## TiFeSb (space group F-43m)
PBEsol results
D_calc: 7.393 g/cm^3
⟨d_NN⟩: 2.543 angstrom
lattice parameter a: 5.873 angstrom
average Fe-site bond length (8 nearest neighbors): 2.543 angstrom

## α-quartz silica (space group P3_221, #154)
PBE results
D_calc: 2.476 g/cm^3
⟨d_NN⟩: 1.625 angstrom
lattice parameter a: 5.029 angstrom
unit-cell parameter c: 5.518 angstrom
minimum Si–neighbor distance d_min: 1.625 angstrom
experiment: density = 2.65 g/cm³ (β-quartz (low-temperature, trigonal), 298 K), a = 4.92, c = 5.403 Å (alpha-quartz, powder XRD)

## CuNi2 (space group I4/mmm, #139)
PBE results
D_calc: 8.927 g/cm^3
⟨d_NN⟩: 2.475 angstrom
lattice parameter a: 2.507 angstrom
unit-cell parameter c: 10.71 angstrom
average Ni-site bond length (12 nearest neighbors): 2.503 angstrom

## NiKCsF6 (space group F-43m, #216)
PBEsol results
D_calc: 3.656 g/cm^3
⟨d_NN⟩: 2.068 angstrom
lattice parameter a: 8.556 angstrom
average K-site bond length (12 nearest neighbors): 3.045 angstrom

## Mg2SSe (space group P3m1)
r2SCAN results
D_calc: 2.724 g/cm^3
⟨d_NN⟩: 2.486 angstrom
lattice parameter a: 4.118 angstrom
unit-cell parameter c: 13.25 angstrom
average Mg-site bond length (4 nearest neighbors): 2.511 angstrom

## SnMg6O7 (space group R-3m, #166)
PBEsol results
D_calc: 4.385 g/cm^3
⟨d_NN⟩: 2.143 angstrom
lattice parameter a: 3.031 angstrom
unit-cell parameter c: 53.78 angstrom
average Sn-site bond length (6 nearest neighbors): 2.485 angstrom

## La2NiMnS6 (space group Fm-3m)
PBEsol results
D_calc: 5.264 g/cm^3
⟨d_NN⟩: 2.434 angstrom
lattice parameter a: 9.032 angstrom
average Ni-site bond length (6 nearest neighbors): 2.239 angstrom

## Ga2La (space group P6/mmm, #191)
PBEsol results
D_calc: 6.675 g/cm^3
⟨d_NN⟩: 2.744 angstrom
lattice parameter a: 4.273 angstrom
unit-cell parameter c: 4.380 angstrom
average La-site bond length (12 nearest neighbors): 3.299 angstrom
experiment: a = 4.313, c = 4.415 Å (diffraction)

## AuSnTeSe (space group R3m)
PBE results
D_calc: 8.494 g/cm^3
⟨d_NN⟩: 2.888 angstrom
lattice parameter a: 4.209 angstrom
unit-cell parameter c: 19.96 angstrom
average Au-site bond length (6 nearest neighbors): 2.876 angstrom

## SnHfS4 (space group P2_1/c, #14)
PBE results
D_calc: 5.132 g/cm^3
⟨d_NN⟩: 2.532 angstrom
lattice parameter a: 6.932 angstrom
b-axis lattice constant: 6.207 angstrom
unit-cell parameter c: 6.982 angstrom
conventional unit cell angle β: 113.6 deg

## TiTa2N3 (space group P-6, #174)
PBEsol results
D_calc: 11.47 g/cm^3
⟨d_NN⟩: 2.059 angstrom
lattice parameter a: 5.140 angstrom
unit-cell parameter c: 2.859 angstrom
average Ti-site bond length (6 nearest neighbors): 2.126 angstrom

## SnTiPbSrO6 (space group P4/nmm, #129)
PBE results
D_calc: 7.016 g/cm^3
⟨d_NN⟩: 2.152 angstrom
lattice parameter a: 5.726 angstrom
unit-cell parameter c: 8.047 angstrom

## cadmium metasilicate (space group Cm, #8)
PBE results
D_calc: 5.007 g/cm^3
⟨d_NN⟩: 1.812 angstrom
lattice parameter a: 13.52 angstrom
b-axis lattice constant: 2.807 angstrom
unit-cell parameter c: 6.844 angstrom
conventional unit cell angle β: 105.7 deg
experiment: CdSiO3 (phase not stated): density = 4.928 g/cm³

## NbSiC2 (space group Pm, #6)
LDA results
D_calc: 5.081 g/cm^3
⟨d_NN⟩: 1.919 angstrom
lattice parameter a: 5.670 angstrom
b-axis lattice constant: 3.176 angstrom
unit-cell parameter c: 13.16 angstrom
conventional unit cell angle β: 91.48 deg

## ordered Cd0.5Zn0.5Te (space group R-3m, #166)
PBEsol results
D_calc: 7.249 g/cm^3
⟨d_NN⟩: 2.882 angstrom
lattice parameter a: 4.106 angstrom
unit-cell parameter c: 20.38 angstrom
average Cd-site bond length (6 nearest neighbors): 2.990 angstrom

## CoVB2 (space group I-4m2, #119)
PBEsol results
D_calc: 6.633 g/cm^3
⟨d_NN⟩: 1.958 angstrom
lattice parameter a: 2.956 angstrom
unit-cell parameter c: 15.07 angstrom
average V-site bond length (7 nearest neighbors): 2.236 angstrom

## K2NiF4-type MnSr2O4
PBEsol results
remark: not the ground state
D_calc: 5.518 g/cm^3
⟨d_NN⟩: 2.070 angstrom
lattice parameter a: 3.782 angstrom
unit-cell parameter c: 12.38 angstrom
average Mn-site bond length (6 nearest neighbors): 1.902 angstrom
experiment: a = 3.787, c = 12.496 Å (diffraction)

## BiSbTe3 (space group R3m, #160)
PBE+D3(BJ) results
D_calc: 7.287 g/cm^3
⟨d_NN⟩: 3.063 angstrom
lattice parameter a: 4.330 angstrom
unit-cell parameter c: 30.04 angstrom
mean first-shell distance at the Te site: 3.118 angstrom

## Re2Si (space group P6_3/mmc, #194)
PBEsol results
D_calc: 16.05 g/cm^3
⟨d_NN⟩: 2.517 angstrom
lattice parameter a: 4.352 angstrom
unit-cell parameter c: 5.052 angstrom
mean first-shell distance at the Re site: 2.731 angstrom

## Sb5AlP6 (space group Pm)
PBE results
D_calc: 4.847 g/cm^3
⟨d_NN⟩: 2.564 angstrom
lattice parameter a: 7.127 angstrom
b-axis lattice constant: 3.913 angstrom
unit-cell parameter c: 10.15 angstrom
conventional unit cell angle β: 95.81 deg

## zirconium dialuminide (space group Fd-3m, #227)
PBE results
D_calc: 4.526 g/cm^3
⟨d_NN⟩: 2.814 angstrom
lattice parameter a: 7.525 angstrom
average Zr-site bond length (16 nearest neighbors): 3.154 angstrom
experiment: ZrAl2 (P63/mmc): density = 4.561 g/cm³ (X-ray density)

## Li2SiO3 (space group Cmc21)
PBEsol results
D_calc: 2.534 g/cm^3
⟨d_NN⟩: 1.726 angstrom
lattice parameter a: 9.391 angstrom
b-axis lattice constant: 5.382 angstrom
unit-cell parameter c: 4.666 angstrom
average Li-site bond length (5 nearest neighbors): 2.142 angstrom
experiment: density = 2.52 g/cm³ (298 K), a = 9.394, b = 5.404, c = 4.649 Å (298 K, diffraction, on the paper's own axes)

## CuNa3Cl4 (space group P-43m, #215)
PBE results
D_calc: 2.083 g/cm^3
⟨d_NN⟩: 2.496 angstrom
lattice parameter a: 6.025 angstrom
mean first-shell distance at the Cl site: 2.377 angstrom

## TaMoS4 (space group P-6m2, #187)
PBE+D3(BJ) results
D_calc: 6.216 g/cm^3
⟨d_NN⟩: 2.434 angstrom
lattice parameter a: 3.228 angstrom
unit-cell parameter c: 11.99 angstrom
average Ta-site bond length (6 nearest neighbors): 2.452 angstrom